Crystal  Space group  System  Theory  Remark  Result  measured
orthorhombic InSc₂Hf₆  Immm  -  PBEsol  -  formation energy -0.05 eV/atom  -
trigonal Ga₂InN₂As  P3m1  ε_biax = +3.6% in the (101̄0) plane, all other strains zero  SevenNet-l3i5 (machine-learned potential)  -  lowest optical phonon at the zone centre (negative if imaginary) 58.24 cm⁻¹  -
rhombohedral Ga₅InB₂P₈  R3m  -  HISS+SOC  -  calculated band gap 1.15 eV  -
LaAgAu2  I4/mmm  -  PBEsol  -  volume 21.6 Å³/atom  -
trigonal Al₈CuTiW₂  P312  -  PBEsol  -  bulk modulus 137 GPa  -
Sc6Ga2N  Fm-3m  -0.5% biaxial strain in the (001) plane  HSE06  -  calculated band gap 0.00 eV  -
orthorhombic PbSn₄S₂Se₃  Imm2  -  r2SCAN  -  formation energy -0.46 eV/atom  -
cubic AlZnMgSr  F4̄3m  at a pressure of 1.5 GPa  mBEEF  -  volume 22.9 Å³/atom  -
tetragonal Zn₃Be₂S₄Se  I4̄m2  -  HSE06  -  elastic constant C13 61.46 GPa; elastic constant C33 123.9 GPa; elastic constant C44 55.64 GPa; Poisson's ratio (Hill average) 0.272; longitudinal speed of sound in a polycrystal 5.987 km/s; transverse speed of sound in a polycrystal 3.353 km/s  -
tetragonal Mn₂La₂O₃Te₂  I4/mmm  biaxially strained by -2.4% in the (100) plane  MACE-MPA-0 (machine-learned potential)  -  volume 19.9 Å³/atom  -
Sr2AlNbO6  Fm-3m  +4.5% uniaxial strain along [111], other dimensions held  r2SCAN  without LO-TO splitting  highest zone-center phonon frequency 798 cm-1  -
AgBiO2  R-3m  -  PBEsol  -  volume 18.1 Å³/atom  -
orthorhombic La₃PS₂  Immm  same cell size and shape as Y₃PS₂  r2SCAN  -  lowest optical phonon at the zone centre (negative if imaginary) 91.82 cm⁻¹  -
monoclinic InSc₂N₃  P2₁/m  -  r2SCAN  -  lattice constant a 5.566 Å; lattice constant b 3.239 Å; lattice constant c 7.903 Å; density 5.751 g/cm³; mean distance to the nearest neighbour 2.245 Å; β of the conventional cell 90.42 °  -
BaSiF6  Fm-3m  +4.5% biaxial strain in the (001) plane  HSE06  -  calculated band gap 8.59 eV  -
monoclinic CuCrTe₄  P2/m  biaxially strained by -3% in the (100) plane  r2SCAN  -  volume 25.9 Å³/atom  -
AlBN2  R3m  at 6 GPa  LDA  -  calculated smallest direct gap 3.977 eV  -
orthorhombic Sn₂Rh₂CaSr  Imma  -  SevenNet-l3i5 (machine-learned potential)  -  bulk modulus 30 GPa  -
monoclinic PbGe₂Cl₆  C2/m  -  PBEsol  -  volume 35.4 Å³/atom  -
trigonal Sr₃SSe₂  P3̄m1  uniaxial strain ε = -0.5% along [11̄00]  HSE06  -  calculated smallest direct gap 3.706 eV; energy relative to the unstrained cell 0.158 meV/atom; uniaxial stress, positive in tension -0.341 GPa  -
tetragonal ZnCd₂Se₃  I4̄m2  at a pressure of 6 GPa  PBEsol  -  volume 24.0 Å³/atom  -
tetragonal Al₂CuSc₃  P4/mmm  -  PBEsol  -  elastic constant C33 103.9 GPa; elastic constant C44 79.25 GPa; Poisson's ratio (Hill average) 0.270; longitudinal speed of sound in a polycrystal 6.204 km/s; transverse speed of sound in a polycrystal 3.484 km/s; elastic Debye temperature 439.2 K  -
cubic GaCu₄Sc  F4̄3m  -  PET-OMat-S (machine-learned potential)  -  shear modulus (Hill average) 48.34 GPa; Young's modulus (Hill average) 126.5 GPa; elastic constant C11 152.8 GPa; elastic constant C12 88.34 GPa; elastic constant C44 63.46 GPa; Poisson's ratio (Hill average) 0.308  -
monoclinic Nb₂SrSe₆  C2/m  -  PBEsol  -  transverse speed of sound in a polycrystal 1.506 km/s; elastic Debye temperature 165.1 K  -
orthorhombic Y₂GeO₅ (yttrium oxyorthogermanate)  Cmc2₁  -  PBEsol  doubtful  hole mass (harmonic mean over directions) 1.673 m_e  -
rhombohedral SnSrF₆  R3̄  -  LDA  -  formation energy -3.36 eV/atom  -
Ni6In5Sn  R32  +2.25% shear strain between [0001] and [1-100]  AM05  -  calculated band gap 0.00 eV  -
rhombohedral In₂Zn₂CdO₆  R3m  at a pressure of 10 GPa  HSE06  -  lattice constant a 3.385 Å; lattice constant c 42.12 Å; density 6.781 g/cm³; mean distance to the nearest neighbour 2.003 Å; shortest distance from O to its first shell of neighbours 1.903 Å; longest distance from O to its first shell of neighbours 2.146 Å  -
tetragonal ZnSnN₂ (zinc tin nitride)  I4̄2d  same cell size and shape as ZnTiN₂  GLLB-SC  -  calculated band gap 1.12 eV  -
BaSr3O4  Pm-3m  +2% biaxial strain in the (001) plane, other dimensions held  SevenNet-0 (machine-learned potential)  -  lowest optical phonon at the zone centre (negative if imaginary) 39.06 cm⁻¹  -
rhombohedral IrTi₃Sc₂  R3̄m  -  r2SCAN  -  formation energy -0.37 eV/atom  -
w-indium nitride  -  uniaxial strain ε = -1.6% along [112̄0]  PBEsol  -  volume 15.3 Å³/atom  unstrained InN (P63mc): volume = 15.39 Å³/atom (diffraction)